Q: What does MACE-MPA-0 (machine-learned potential) give for beta-Mo2N (+0.8% uniaxial deformation along [110])?
A: The volume is 12.3 Å³ per atom.
Experimentally, unstrained Mo2N (I41/amd) has a volume of 11.76 Å³/atom (diffraction).